DFT results

[r2SCAN] CuBSeS (I212121): shear modulus = 60 GPa, elastic modulus = 151 GPa
[r2SCAN] rhombohedral Rb3Cu2Br3Cl6 (R-3c): B0 = 13 GPa
[r2SCAN] CuAlSn2 (P-1): atomic volume = 24.8 Å^3/atom
[r2SCAN] monoclinic LuGaO (Pc): atomic volume = 15.7 Å^3/atom
[r2SCAN+rVV10, harmonic] cubic Hf3Ni3As4 (I-43d): lowest zone-centre optical mode frequency calculated with r2SCAN (negative if imaginary) = 81 1/cm, maximum Γ-point phonon frequency ω_max (r²SCAN, no non-analytic term correction) = 308 1/cm, softest cell-doubling zone-boundary phonon in r2SCAN (imaginary frequencies given as negative) = 62 1/cm, largest imaginary phonon frequency (r2SCAN, given as negative, 0 if none) = 0 1/cm, maximum phonon frequency (r2SCAN) = 308 1/cm, average phonon frequency (r2SCAN) = 176 1/cm
[r2SCAN] monoclinic Cs3Ag3Bi2 (C2/m): atomic volume = 41.6 Å^3/atom
[r2SCAN] orthorhombic ordered In0.25Ga0.75N (Pmc2_1): magnetic moment = 0.00 μB per atom
[r2SCAN+rVV10] CuGe2Sb2 (I41/amd): E_f = 0.09 eV atom⁻¹
[r2SCAN+rVV10] orthorhombic GaSiSb (Imm2): mass per unit volume = 4.79 g cm⁻³, E_hull (compound itself excluded from the hull) = 88 meV per atom, crystal binding energy relative to isolated atoms = 3.60 eV atom⁻¹
[r2SCAN] tetragonal Cr4CoAl3 (P4/mmm), (110) surface: surface energy = 1.95 J/m2
[r2SCAN] hexagonal Nb2Mn3Si (P6_3/mmc), (0001) surface: WF = 3.98 eV
[r2SCAN+rVV10] monoclinic Bi3SbTe6 (P2_1/m): mass per unit volume = 7.07 g cm⁻³, E_hull (compound itself excluded from the hull) = 43 meV per atom, crystal binding energy relative to isolated atoms = 2.74 eV atom⁻¹
[r2SCAN+U] CoGaNbO6 (P2/c): largest local moment = 1.00 μB, magnetisation μ0M = 0.00 T, min(E_non-FM) − EFM = -10 meV per magnetic atom
[r2SCAN+rVV10] cristobalite-type phosphoryl nitride (I2_12_12_1): shear modulus = 60 GPa, elastic modulus = 135 GPa
[r2SCAN] LaHf4Mo2 (C2/m): magnetic moment = 0.00 μB per atom
[r2SCAN+D4] cubic sulphur (Pa-3), (221) surface: surface energy = 0.14 J/m2
[r2SCAN+U] Ni2ScNbO6 (R3): magnetic moment = 0.00 μB per atom
[r2SCAN+U] monoclinic BaFe2TiO6 (C2/c): mass per unit volume = 4.84 g cm⁻³, E_hull (compound itself excluded from the hull) = 52 meV per atom
[r2SCAN] hexagonal Ni4AlAs3 (P-6m2), (10-13) surface, no spin: surface energy = 1.03 J/m2
[a fit to the RPA's screening (on r2SCAN's bands)] hexagonal strontium carbonate (P-62m): screening wave vector = 1.42 Å⁻¹
[r2SCAN] hexagonal KSnN (P6_3mc): E_f = -0.11 eV atom⁻¹
[r2SCAN] pyrochlore bismuth platinate: atomic volume = 12.9 Å^3/atom; vs experiment: volume 12.68 Å³/atom (diffraction)
[HSE06] zinc orthosilicate-III: computed band gap Eg = 4.66 eV; vs experiment: Zn2SiO4 (willemite, R-3): band gap 5.4 eV
[r2SCAN+rVV10] monoclinic Mg3NTe2 (C2/m): E_f = -0.68 eV atom⁻¹
[derived from the RPA on the volume (on r2SCAN's orbitals)] orthorhombic Ta2NbC3 (Immm): ρ_RPA = 12.29 g cm⁻³
[r2SCAN+U] trigonal Mn4Os2O9 (P-3c1): E_f = -1.66 eV atom⁻¹
[r2SCAN] hexagonal Y4Mn3Al5 (P-6m2), (10-11) surface: surface energy = 1.46 J/m2
[optB86b-vdW] rhombohedral Ba3Sr2Pb2Te4 (R-3m): mass per unit volume = 5.83 g cm⁻³, E_hull (compound itself excluded from the hull) = 37 meV per atom, electronic DOS g(EF) = 0.04 per eV per atom
[r2SCAN] HfMnSi (Pnma), (013) surface: surface energy = 2.25 J/m2
[PBEsol] cubic Mn2MoIn (Fm-3m): E_f = 0.29 eV atom⁻¹
[r2SCAN] monoclinic Ga2GeO5 (P2/m): mass per unit volume = 5.78 g cm⁻³, E_hull (compound itself excluded from the hull) = 9 meV per atom, crystal binding energy relative to isolated atoms = 4.95 eV atom⁻¹; vs experiment: Ga2GeO5 (Pnnm): density 4.98 g/cm³
[r2SCAN] Mn3FeGe3 (P2): mass per unit volume = 7.39 g cm⁻³, E_hull (compound itself excluded from the hull) = 59 meV per atom, crystal binding energy relative to isolated atoms = 3.81 eV atom⁻¹, electronic DOS g(EF) = 0.46 per eV per atom